{"compound": "trigonal Y3Sb2Se", "space_group": "P-3m1", "method": "r²SCAN+rVV10", "4p orbital population per Se atom (occupied states)": 4.7, "mean energy of the filled selenium 4p states measured from the Fermi level [eV]": -4.99}
{"compound": "orthorhombic UCaLiS4", "space_group": "Imma", "method": "r²SCAN+rVV10", "magnitude of the Ca quadrupole coupling constant [MHz]": 1.26, "frequency of the uppermost Ca NQR line [MHz]": 0.268}
{"compound": "tetragonal Co4Fe", "space_group": "I4/mmm", "method": "r2SCAN meta-GGA", "formation enthalpy [eV per atom]": -0.08}
{"compound": "tetragonal Ga2WTa2", "space_group": "P4/mbm", "method": "r2SCAN meta-GGA", "D(EF) with spin-orbit interaction [per eV per atom]": 0.24}
{"compound": "cubic Al2Sc6N", "space_group": "Fm-3m", "method": "r2SCAN meta-GGA", "optical dielectric constant (real part, 633 nm)": -4.2, "imaginary part of the dielectric function at 633 nm": 13}
{"compound": "Sr2BiCuO6", "space_group": "C2/m", "method": "r2SCAN meta-GGA", "m*h,b [m0]": 0.99, "mh* (7° from c*) [m0]": 1.9, "valence-band hole effective mass at an angle of 7° to a [m0]": 4.2}
{"compound": "TlZnScF6", "space_group": "Imma", "method": "HSE06 hybrid DFT", "calculated bandgap [eV]": 6.04}
{"compound": "monoclinic VNaO2F2", "space_group": "P2_1", "method": "r2SCAN meta-GGA", "elastic stiffness C44 [GPa]": 9.4, "elastic stiffness C55 [GPa]": 12.4, "elastic stiffness C66 [GPa]": 48.8, "elastic stiffness C15 [GPa]": 5.4, "elastic stiffness C25 [GPa]": 4.2, "elastic stiffness C35 [GPa]": -10.1}
{"compound": "tetragonal Mg41Ce5", "space_group": "I4/m", "method": "r2SCAN meta-GGA", "electronic density of states at the Fermi level N(EF) [per eV per atom]": 0.39}
{"compound": "monoclinic U2PaRb2S6", "space_group": "C2/m", "method": "HSE06 hybrid DFT", "calculated bandgap [eV]": 0.87}
{"compound": "monoclinic BiAu2Pd6", "space_group": "C2/m", "method": "r2SCAN meta-GGA", "shortest Pd–Au distance [Å]": 2.72, "minimum Pd–Pd interatomic distance [Å]": 2.73, "shortest Pd–Bi distance [Å]": 2.83}
{"compound": "tetragonal Cr2ScB2", "space_group": "I4/mmm", "method": "r2SCAN meta-GGA", "electronic density of states at the Fermi level N(EF) [per eV per atom]": 0.21}
{"compound": "Rb2GdErS4", "space_group": "P-3m1", "method": "HSE06 hybrid DFT", "remark": "4f levels left out", "calculated min. direct gap [eV]": 3.25}
{"compound": "Cs2ZnSiO4", "space_group": "Cmc21", "method": "r2SCAN meta-GGA", "electron effective mass m* [m0]": 0.41}
{"compound": "orthorhombic VZrCuS4", "space_group": "Imma", "method": "r2SCAN meta-GGA", "Cu local moment [μB]": -0.08, "Zr local moment [μB]": 0.05, "V local moment [μB]": 1.81}
{"compound": "orthorhombic HfZnSr2Se5", "space_group": "Cmc2_1", "method": "r²SCAN+rVV10", "mean Bader effective charge QB of Sr [e]": 1.52, "mean Bader effective charge QB of Zn [e]": 0.77, "mean Bader effective charge QB of Hf [e]": 2.12, "mean Bader effective charge QB of Se [e]": -1.19}
{"compound": "PbP7", "space_group": "P21/c", "method": "r2SCAN meta-GGA", "calculated direct gap Eg,dir with spin-orbit coupling included [eV]": 1.20}
{"compound": "orthorhombic AuPdScY", "space_group": "Amm2", "method": "r2SCAN meta-GGA", "mean Bader effective charge QB of Y [e]": 1.70, "mean Bader effective charge QB of Sc [e]": 1.60, "mean Bader effective charge QB of Pd [e]": -1.55, "mean Bader effective charge QB of Au [e]": -1.75}
{"compound": "LiYCoF6", "space_group": "P42nm", "method": "r²SCAN+U shifted to the HSE06 gap", "static refractive index n(0)": 1.48, "optical permittivity ε_opt": 2.18, "n(589 nm)": 1.49, "Δn (long-wavelength limit)": 0.026, "birefringence value (Δn) at λ = 589 nm": 0.027, "Abbe no.": 85}
{"compound": "AgIrVO6", "space_group": "P-31c", "method": "r2SCAN meta-GGA", "formation enthalpy [eV per atom]": -1.25}
{"compound": "triclinic BiIn2Mg2", "space_group": "P-1", "method": "r²SCAN+rVV10", "shortest Mg–In distance [Å]": 3.08, "shortest Mg–Bi distance [Å]": 3.12}
{"compound": "Li2MgSbS4", "space_group": "Imma", "method": "r2SCAN meta-GGA", "zz component of the Mg electric-field-gradient tensor in its principal axis system [×10²¹ V/m²]": 0.38, "EFG asymmetry parameter η at the Mg site": 0.25, "magnitude of the Mg quadrupole coupling constant [MHz]": 1.84, "frequency of the uppermost Mg NQR line [MHz]": 0.545, "zz component of the Sb electric-field-gradient tensor in its principal axis system [×10²¹ V/m²]": -8.91, "EFG asymmetry parameter η at the Sb site": 0.33}
{"compound": "monoclinic Cr4Si2O7Br2", "space_group": "Pc", "method": "r²SCAN+U", "formation enthalpy [eV per atom]": -2.18}
{"compound": "hexagonal AgCuBa2P2", "space_group": "P-6m2", "method": "r²SCAN+rVV10", "interband absorption onset energy [eV]": 1.16, "αs (opaque sample) [%]": 63, "VLT (10 nm film) [%]": 29, "width of the hyperbolic frequency range [eV]": 0.00, "mean interband ε″ (800–2500 nm)": 0.96}
{"compound": "monoclinic Y6CO5", "space_group": "C2/m", "method": "r2SCAN meta-GGA", "electronic density of states at the Fermi level N(EF) [per eV per atom]": 0.26}
{"compound": "tetragonal Zn4AuY5", "space_group": "P4/mmm", "method": "r2SCAN meta-GGA", "optical dielectric constant (real part, 633 nm)": 0.74, "imaginary part of the dielectric function at 633 nm": 15}
{"compound": "rhombohedral KAsF6", "space_group": "R-3", "method": "HSE06 hybrid DFT", "calculated min. direct gap [eV]": 8.15, "bandgap calculated with spin–orbit coupling (SOC) [eV]": 8.15}
{"compound": "ZrVAg", "space_group": "P4/nmm", "method": "r2SCAN meta-GGA", "formation enthalpy [eV per atom]": 0.00}
{"compound": "tetragonal Pd2Si", "space_group": "P4/nmm", "expt.": "Pd2Si (P-62m): band gap 0 eV (a metal, no gap)", "method": "HSE06 hybrid DFT", "calculated bandgap [eV]": 0.00}
{"compound": "tetragonal scheelite BiVO4", "space_group": "I41/a", "expt.": "BiVO4 (C2/c): quadrupole coupling 4.97 MHz (for V, for ⁵¹V, by solid-state nuclear magnetic resonance, on a polycrystal)", "method": "r2SCAN meta-GGA", "magnitude of the V quadrupole coupling constant [MHz]": 5.32, "frequency of the uppermost V NQR line [MHz]": 1.14, "zz component of the O electric-field-gradient tensor in its principal axis system [×10²¹ V/m²]": -4.00, "EFG asymmetry parameter η at the O site": 0.45, "magnitude of the O quadrupole coupling constant [MHz]": 2.48, "frequency of the uppermost O NQR line [MHz]": 0.717}
{"compound": "Tm5Co4Si14", "space_group": "P21/c", "method": "r2SCAN meta-GGA", "5d orbital population per Tm atom (occupied states)": 2.4, "mean energy of the filled thulium 5d states measured from the Fermi level [eV]": -3.18, "3d orbital population per Co atom (occupied states)": 8.0, "mean energy of the filled cobalt 3d states measured from the Fermi level [eV]": -2.25, "3p orbital population per Si atom (occupied states)": 2.8, "mean energy of the filled silicon 3p states measured from the Fermi level [eV]": -3.88}
{"compound": "triclinic NbYON2", "space_group": "P1", "method": "r²SCAN shifted to the HSE06 gap", "static refractive index n(0)": 2.80, "optical permittivity ε_opt": 7.83, "n(589 nm)": 3.04, "Δn (long-wavelength limit)": 0.265, "birefringence value (Δn) at λ = 589 nm": 0.350, "threshold energy for direct absorption of 1 per micrometer [eV]": 2.79}